First-principles data

Mg2PtBe (P63/mmc, No. 194) (element: Pt, at: M) was studied in PBEsol, harmonic, where its lowest zone-centre optic phonon wavenumber calculated with PBEsol (negative when imaginary) equals 73 cm-1, its PBEsol maximum zone-center phonon frequency without the nonanalytic term equals 446 cm-1, its lowest phonon frequency at cell-doubling q-points (PBEsol, negative if imaginary) equals -32 cm-1, its largest imaginary phonon frequency from PBEsol (shown as negative, 0 if none) equals -32 cm-1, its maximum phonon frequency (PBEsol) equals 457 cm-1 and its frequency of the softest M-point phonon calculated with PBEsol (negative if unstable) equals -32 cm-1.
Within DD-r2SCANH with spin-orbit coupling, Li7TaO4F4 (I4/mmm, No. 139) is found to have a theoretical energy band gap of 5.32 eV.
Within r2SCAN+rVV10, Bi3SI3 (P21/m, No. 11) is found to have a cell volume per atom of 38.7 Å3/atom.
When SrPd2As2 (I4/mmm) is measured, the electron–phonon coupling constant is 0.443 (by McMillan's formula, inverted McMillan formula from Tc and the Debye temperature). SrPd2As2 (I4/mmm, No. 139) was studied in linear response in PBEsol, where its electron-phonon coupling constant λ equals 0.65.
Within isotropic Eliashberg theory in PBEsol, osmium monoboride (P-6m2, No. 187) is found to have a Tc (isotropic Migdal–Eliashberg) of 0.0 K.
Nb2CN (P63/mmc, No. 194) was studied in r²SCAN, where its cell volume per atom equals 11.2 Å3/atom.
Within r²SCAN, DyTl4 (Cmmm) is found to have a calculated density of 12.02 g cm⁻³ and a DOS(EF) of 0.495 per eV per atom.
Within a calculation of effective masses (r2SCAN on HSE06's structure, without spin-orbit coupling), Sr3PbSe3S (Pm-3m) is found to have a depth of the highest opposite-spin valence state below the valence band maximum of 0.00 eV and a mean m* of the heavier charge carrier (r²SCAN) of 0.20 mₑ.
MoBeB (I41md, No. 109) was studied in GGA-PBEsol, where its constant-volume pressure rise per kelvin at 300 K from DFT-PBEsol equals 4.98 MPa/K.
Within r²SCAN, Hf2BBi (P63/mmc, No. 194) is found to have a calculated density of 12.46 g cm⁻³, an E_hull (compound itself excluded from the hull) of -21 meV atom⁻¹, an E_coh of 5.86 eV atom⁻¹ and a DOS(EF) of 0.47 per eV per atom.
TiSiSe4 (C2/m, No. 12) was studied in r2SCAN, of the electrons alone, at long wavelengths, where its birefringence equals 1.143 and its index of refraction (n) equals 3.190.
Within r²SCAN, layered perovskite Rb2MgF4 is found to have a theoretical energy band gap of 7.31 eV.